Simulation summary

Crystal, Space group, System, Theory, Remark, Theoretical band gap [eV], experiment
tetragonal BeCdO2, #122, pressurized to 3 GPa, TPSSh, -, 2.35, -
InGa4PAs4, R3m, at 2 GPa, r2SCAN, -, 0.69, -
hexagonal SiGe, #194, -, r2SCAN, -, 0.00, "Si0.5Ge0.5 (alloy, amorphous): optical gap 1.45 eV (film, hydrogenated a-Si,Ge:H, about 50 at.% Ge, glow discharge, Tauc plot)"
CrB-type scandium monosilicide, #63, -, HSEsol, -, 0.00, "band gap 0 eV (metallic, no gap)"
rhombohedral NbMoCuAl3, #160, -, HSE06, -, 0.00, -
monoclinic GaAlB2P4, #8, -, PBEsol, -, 0.49, -
rhombohedral rubidium dichloroiodide, #166, -, HISS, -, 3.73, -
cubic HfVF6, #225, -, r2SCAN, -, 2.39, -
orthorhombic GaBNP, #26, uniaxial strain ε = -3.6% along [100], HSE06, -, 1.16, -
hexagonal Hf6NiGe2, #189, -, HSE12s, -, 0.00, -
trigonal TiVI6, #162, -, HSE06+D3(BJ), not the ground state, 0.81, -
orthorhombic CaPb2Te3, #71, -, LDA, -, 0.95, -
orthorhombic In2Ga3AlP6, #25, -, HSE06, -, 2.06, -
Föppl-structure lithium peroxide, -, shear strain of +1.5% between the [0001] and [11-20] directions, PBE0, -, 5.12, "unstrained LiO (P63/mmc): optical gap 3.0 eV (powder, 295 K, UV/Vis diffuse reflectance)"
tetragonal Cu2ZnPbSe4, #121, -, r2SCAN, -, 0.00, -
PdAg3, Pm-3m, -, rMS-RPBEl, -, 0.00, -
orthorhombic NbPtAl2, #65, -, HISS, -, 0.00, -
rhombohedral TlIrS2, #166, -, HSE06, -, 0.50, -
monoclinic Ca2HfZrP4, #10, fixed Sr2HfZrP4 cell, HSE06, -, 0.00, -
monoclinic Ba3Pd3Zn3Ga2Si, #8, -, HSE06, -, 0.00, -
rhombohedral barium hexafluorosilicate, #148, -, HSE06, -, 9.91, -
hcp aluminum, -, uniaxial strain ε = +1.6% along [0001], r2SCAN, -, 0.00, "unstrained Al (Fm-3m): band gap 0 eV (a metal, no gap)"
orthorhombic cesium nitrate, #59, "(100) biaxial strain, ε = +1%", SOGGA, -, 3.09, -
tetragonal LiO4Cl, #121, -, LDA, -, 6.07, -